Q: What does PBE+D3(BJ) give for SiTe2 (Ibam, orthorhombic)?
A: The ρ is 4.907 g/cc, the ⟨d_NN⟩ is 2.540 angstrom, the cell parameter a is 6.581 angstrom, the b is 9.175 angstrom, the lattice parameter c is 6.351 angstrom and the average distance from the Te site to its 2 nearest neighbors is 2.540 angstrom.
When SiTe2 (phase not stated) is measured, the density is 4.39 g/cm³.

Task: estimate the DFT-r2SCAN result for NbW2TiO8 (Pmmm, orthorhombic) (+2% uniaxial strain along [010]).
Answer: V/N 11.3 A^3/atom

Task: estimate the MACE-MPA-0 (machine-learned potential) result for ScCuSi2O6 (C2/c, monoclinic).
Answer: Voigt–Reuss–Hill shear modulus 22.81 GPa and Hill-averaged Young's modulus 57.37 GPa

Q: What does RPBE give for kagome Sn6Mn6Lu?
A: The net magnetic moment μ is 1.03 Bohr magnetons per atom.

Task: estimate the DFT-PBEsol result for Nb5TaC6 (P-6, hexagonal).
Answer: V/N 11.9 A^3/atom

Q: What does DFT-PBEsol give for WNbKO6 (Imma, orthorhombic) (remark: doubtful)?
A: The orientationally averaged effective hole mass (harmonic average) is 1.530 mₑ.

Q: What does PET-OMat-S (machine-learned potential) give for Mo (at 1.5 GPa)?
A: The V/N is 15.7 A^3/atom.
When Mo (Im-3m) at ambient pressure is measured, the volume is 15.57 Å³/atom (diffraction).

Q: What does DFT-PBE give for Zn5Ni4Pt (C2/m, monoclinic) (-1.5% uniaxial strain along [100])?
A: The V/N is 12.7 A^3/atom.

Q: What does DFT-PBEsol give for AlGaN2 (R-3m, rhombohedral) (-2% biaxial strain in the (0001) plane)?
A: The strain along the (0001) plane normal is 0.541 %.

Task: estimate the DFT-PBE result for Nb3TaAs2P2 (Cm, monoclinic) (-0.8% uniaxial strain along [100]).
Answer: cell parameter a 11.99 angstrom, b 3.386 angstrom, lattice parameter c 6.876 angstrom, ρ 8.332 g/cc, ⟨d_NN⟩ 2.560 angstrom and minimum first-shell distance around Nb 2.531 angstrom

Task: estimate the DFT-PBE result for Al3GaIn2P6 (P3m1, trigonal) (on the lattice of In2GaAl3As6).
Answer: Voigt–Reuss–Hill shear modulus 36.60 GPa, Hill-averaged Young's modulus 84.56 GPa, elastic stiffness c11 92.85 GPa, elastic stiffness c12 18.94 GPa and elastic stiffness c13 9.67 GPa

Task: estimate the SevenNet-l3i5 (machine-learned potential) result for CuBiO3 (R-3c).
Answer: lowest q = 0 optical phonon frequency ν_opt (minus sign if imaginary) -187.1 cm^-1

Q: What does DFT (LDA) give for MnZn2Si (Fm-3m, cubic) (at 12 GPa) (remark: doubtful)?
A: The V/N is 12.0 A^3/atom.

Task: estimate the revTPSS result for FeTlO3 (R-3c, rhombohedral) (-3% biaxial strain in the (10-10) plane, other dimensions held).
Answer: computed energy gap 0.00 eV

Task: estimate the r2SCAN+rVV10 result for Ni2Pt2SiGe3 (Pm, monoclinic) (remark: doubtful: it includes the strain energy of another functional's geometry).
Answer: formation enthalpy -0.46 eV/atom

Task: estimate the PET-MAD-S 1.6 (machine-learned potential) result for OsCaO3 (I4/mcm, tetragonal).
Answer: V/N 11.6 A^3/atom